Simulation summary

Al2Fe3Si3O12 (Ia-3d) by r²SCAN+D3 (remark: D3 may have made this false) → lattice parameter a 11.475 Å; vs expt.: a = 11.512 Å (almandine, 100 K)
rocksalt RbI by LAK → lattice parameter a 7.350 Å; vs expt.: a = 7.34 Å
γ-InSe (R3m) by r²SCAN → lattice parameter a 4.044 Å, unit-cell parameter c 26.068 Å; vs expt.: a = 4, c = 24.946 Å (γ-3R, single crystal)
B2 AgLa by HSEsol → lattice parameter a 3.789 Å; vs expt.: a = 3.815 Å (295 K)
monoclinic HfO2 (P21/c) by r²SCAN+D3 → lattice parameter a 5.097 Å, cell parameter along the b axis 5.180 Å, unit-cell parameter c 5.270 Å, beta 99.36 deg; vs expt.: a = 5.116, b = 5.172, c = 5.295 Å (on the paper's own axes)
rhombohedral SbI3 by PBE+D3 → lattice parameter a 7.393 Å, unit-cell parameter c 20.484 Å; vs expt.: a = 7.5, c = 20.93 Å (DO5)
V4KO10 (Cmcm) by optB88-vdW → lattice parameter a 3.667 Å, cell parameter along the b axis 11.504 Å, unit-cell parameter c 18.918 Å; vs expt.: a = 3.678, b = 11.612, c = 18.633 Å (diffraction, on the paper's own axes)
Ni3Sn-type Al3La by RPBE → lattice parameter a 6.746 Å, unit-cell parameter c 4.650 Å; vs expt.: a = 6.667, c = 4.616 Å (hexagonal, precipitate in Ti alloy)
CsErZnTe3 (Cmcm) by HSEsol → lattice parameter a 4.339 Å, cell parameter along the b axis 16.830 Å, unit-cell parameter c 11.465 Å; vs expt.: a = 4.36, b = 16.706, c = 11.534 Å (153 K, diffraction, on the paper's own axes)
pyrochlore AgSbO3 by PBE → lattice parameter a 10.431 Å; vs expt.: a = 10.23 Å (cubic)
WAl4 (Cm) by vdW-DF3-opt2 → lattice parameter a 5.260 Å, cell parameter along the b axis 17.757 Å, unit-cell parameter c 5.226 Å, beta 100.08 deg
SrGa2S4 (Fddd) by HSE06+D3 → lattice parameter a 12.101 Å, cell parameter along the b axis 20.280 Å, unit-cell parameter c 20.533 Å; vs expt.: a = 12.222, b = 20.501, c = 20.843 Å (orthorhombic layered, single crystal, 293 K, Fddd setting, single-crystal XRD, on the paper's own axes)